Computed values

Ca7Ge3N2 (Cmmm) by r²SCAN -> atomic volume 22 Å³ per atom
HfCu (Cmcm) by r²SCAN -> net spin moment 0.0 μ_B/atom
(112)-oriented TmPd5Si surface (P4/mmm) by the study of adsorption in BEEF-vdW (on RPBE's structures) -> standard deviation of the hydrogen adsorption energy over the BEEF-vdW ensemble 0.10 eV, standard deviation of the sulfur adsorption energy over the BEEF-vdW ensemble 0.18 eV, spread of the difference between the H* and S* binding energies across the BEEF-vdW ensemble 0.12 eV
niobium pentoxide (C2) by r²SCAN -> net spin moment 0.0 μ_B/atom
Zr2SbP (P6_3/mmc) by r²SCAN -> atomic volume 21 Å³ per atom
(010)-oriented Er2GaS surface (Cmcm) by r²SCAN (remark: on (010), next to Er) -> dissociation barrier of adsorbed CH4 (r2SCAN) 2.04 eV, activation barrier E_a for dissociative adsorption of CH4(g) calculated with the r2SCAN functional 1.883 eV, r2SCAN dissociative adsorption energy of CH4 (adjacent fragments) 0.77 eV, r2SCAN saddle-point energy for CH4 dissociation 1.88 eV
BaSrO2 (I41/amd) by HSE -> calculated minimum direct band gap 3.80 eV
(015)-oriented TiW3 surface (Immm) by r²SCAN -> vacuum work function 4.1 eV
Nb2PdTe6 (C2/m) by vdW-DF-cx -> theoretical density 7.50 g/cm³, decomposition energy ΔE_d (compound minus competing phases) 25 meV/atom, density of states at the Fermi level 0.23 per eV per atom
LiLa2Se3 (P-3m1) by r2SCAN+rVV10 -> relative area of the {0001} form in the equilibrium morphology 28.3 %
CaMn4O8 (P-1) by HSE -> calculated minimum direct band gap 2.45 eV
(130)-oriented CaNiGa2 surface (Cmcm), spin polarization neglected by r²SCAN -> surface formation energy 1.1 J/m²
Lu3Ga5O12 garnet, ion: Cu, by: interstitial, directions: 1 by r2SCAN (on a learned potential's structures, which DFT didn't relax again where its forces were small, with any size correction from that potential's own relaxations) -> lowest energy barrier for long-range migration of interstitial Cu 0.387 eV
rock-salt TiN (Fm-3m), (100) surface by RPBE -> RPBE molecular adsorption energy of H2O -0.21 eV
(210)-oriented silver selenide surface (Pnma) by r2SCAN+rVV10 -> surface formation energy 0.6 J/m²
Ba3Si4P6 (P2_1/m) by r2SCAN+rVV10 -> calculated minimum direct band gap 0.64 eV
Ca7TiSn4Se16 (C2/m) by r²SCAN -> formation enthalpy -1.4 eV per atom
Sr3SbBO3 (P6_3/mmc) by an estimate of Eu²⁺'s light (r2SCAN+U ΔSCF and a learned potential's force constants) -> estimated Stokes shift of divalent europium luminescence 0.22 eV, predicted full width at half maximum of Eu²⁺ emission at 300 K 189 meV
Sc4Hf3O12 (P-1) by HSE -> calculated band gap 6.0 eV
Al4GeSb2Se (I-42m) by r2SCAN+rVV10 -> theoretical density 3.97 g/cm³, decomposition energy ΔE_d (compound minus competing phases) 39 meV/atom, E_coh per atom 3.71 eV per atom
Cu2CdSiTe2Se2 (Fmm2) by r2SCAN+rVV10 -> net spin moment 0.0 μ_B/atom
W8Cr (I4/mmm) by r²SCAN -> bulk modulus 312 GPa
HZO (P2_1/c) by HSE -> calculated minimum direct band gap 5.41 eV
(107)-oriented Ta3Nb2 surface (I4/mmm) by r2SCAN+rVV10 -> surface formation energy 2.8 J/m²
L-antimony(III) oxyfluoride by r²SCAN -> formation enthalpy -1.9 eV per atom
(0001)-oriented Y4TiN4 surface (R-3m) by r²SCAN -> vacuum work function 4.3 eV
CaGdAl4 (F-43m) by r²SCAN -> formation enthalpy -0.4 eV per atom
chalcopyrite copper indium sulfide (I-42d) by r2SCANh -> formation enthalpy -0.7 eV per atom; vs measured: formation enthalpy -222 kJ/mol (give or take 0.034, from 902 to 1,110 K, by Knudsen-cell mass spectrometry)
barium hexafluoroplumbate (R-3m) by HSE -> formation enthalpy -2.8 eV per atom
Mg3Rh4B2 (P2/m) by r²SCAN -> theoretical density 7.19 g/cm³, decomposition energy ΔE_d (compound minus competing phases) 23 meV/atom, E_coh per atom 4.93 eV per atom, density of states at the Fermi level 0.30 per eV per atom
TaPt2 (Cmcm) by RPBE -> RPBE-calculated oxygen adsorption energy ΔE_O* -0.88 eV
Pd15OsSe32 (P-1) by r²SCAN -> formation enthalpy -0.3 eV per atom